Lattice constant c: calculated and measured

AgInO2 (R-3m): calculated: DFT-PBE 17.69 Å | experiment: 18.875 Å (3-layer polytype, powder X-ray diffraction); 18.878 Å (diffraction)
BaRhGe3 (I4mm): calculated: DFT-r2SCAN 10.3 Å | experiment: 10.274 Å
EuAl4 (I4/mmm): calculated: DFT-PBEsol 11.18 Å; DFT-PBE 11.22 Å | experiment: 11.174 Å (tetragonal BaAl4/ThCr2Si2 type, 300 K, powder X-ray diffraction); 11.204 Å (single crystal, 188 K, single-crystal X-ray diffraction)
CaBe2As2 (P-3m1): calculated: DFT (LDA) 6.659 Å; DFT-PBEsol 6.735 Å; DFT-r2SCAN 6.799 Å | experiment: 6.814 Å (Guinier X-ray powder diffraction)